Q: What does DFT (PBE) give for chromium nickel germanide (Cr6Ni16Ge7) [I-42m]?
A: The formation energy is -0.16 eV/atom.

Q: What does rev-vdW-DF2 give for molybdenum phosphide (MoP) [P6_3/mmc] (+1% biaxial strain in the (0001) plane)?
A: The volume is 14.6 Å³/atom.
Experimentally, unstrained MoP (P-6m2) has a volume of 14.35 Å³/atom (diffraction).